Calculated properties

| Compound | Symmetry | Case | Theory | Remark | Result | experiment |
|---|---|---|---|---|---|---|
| Sr2Bi2O7 | Imma, #74 | - | PBEsol | - | crystallographic density D_x 7.06 g cm⁻³ | - |
| Ca2BiO2(AsO4) | Cmc21, #36 | - | r2SCAN+U, scaled to measurement | - | r2SCAN+U-derived photon energy of Mn(II) emission 1.92 eV | - |
| Li9MoN5 | I-4, #82 | - | r²SCAN | - | formation energy per atom -0.74 eV per atom | - |
| rutile hafnia | - | - | r²SCAN | - | formation energy per atom -3.76 eV per atom | HfO2 (phase not stated): formation enthalpy -3.85 eV/atom |
| Na4Ga3Ge3O12(OH) | Cc, #9 | - | r²SCAN | - | modulus of rigidity 19 GPa; E-modulus 52 GPa | - |
| BaCaLaAlSe5 | Fmmm, #69 | - | r2SCANh | - | computed energy band gap 2.12 eV | - |
| TiTaN2 | P4/mmm, #123 | - | r²SCAN | - | elongation ratio of the Wulff shape 1.1; ECS flatness 1; area fraction of the dominant facet family in the Wulff shape 69 %; mean surface energy of the equilibrium morphology 1.39 J m⁻²; formation energy E_f of 5 nm NPs -1.367 eV per atom; degree of sphericity of the equilibrium crystal habit 0.81 | - |
| Mg2Sn5Te8 | R-3m, #166 | - | r²SCAN | the magnetic order is undecided | net magnetization 0.02 Bohr magnetons per atom | - |
| Gd2Ti2O5S2 | I4/mmm | - | r²SCAN | - | formation energy per atom -3.17 eV per atom | - |
| Ba3AlO5 | I4/mcm, #140 | - | r²SCAN | - | largest atom-resolved magnetic moment 0.43 μB; magnetization 0.08 T; abs((N_↑ − N_↓)/(N_↑ + N_↓)) at E_F 100 % | - |
| Al3WMo4O20 | P-1, #2 | - | r2SCAN+U | - | average volume per atom 14.0 Å^3/atom | - |
| Nb4CN3 | P-6m2 | (10-10) surface | r²SCAN | - | surface formation energy 2.70 J m⁻² | - |
| Zr2CCl | R-3m, #166 | - | r2SCAN+rVV10 | - | crystallographic density D_x 5.83 g cm⁻³; energy above the convex hull of competing phases 169 meV atom⁻¹; cohesive energy 6.48 eV per atom; electronic density of states at the Fermi level N(E_F) 0.59 per eV per atom | - |
| CrGe2 | I4/mcm, #140 | - | r²SCAN | - | formation energy per atom 0.11 eV per atom | - |
| Sc3O | P6322, #182 | - | r²SCAN | - | average volume per atom 17.8 Å^3/atom | - |
| BaY2SiO3N2 | Fmmm, #69 | - | an estimate of Ce³⁺'s light (PBEsol ΔSCF and a learned potential's force constants) | - | Ce(III) luminescence Stokes shift (est.) 0.26 eV; est. emission FWHM per band (Ce³⁺ doublet, 300 K) 210 meV | - |